MgB2H8 (P42nm): calculated and measured properties

Lattice constant c
- expt.: 6.15 Å (synchrotron powder X-ray diffraction)
- expt.: 6.147 Å (δ)
- calculated, r2SCAN: 5.586 Å

Density
- expt.: 0.987 g/cm³ (δ)
- calculated, r²SCAN+rVV10: 0.97 g/cm³
- calculated, r2SCAN: 0.95 g/cm³

Lattice constant a
- expt.: 5.44 Å (synchrotron powder X-ray diffraction)
- expt.: 5.436 Å (δ)
- calculated, r2SCAN: 5.767 Å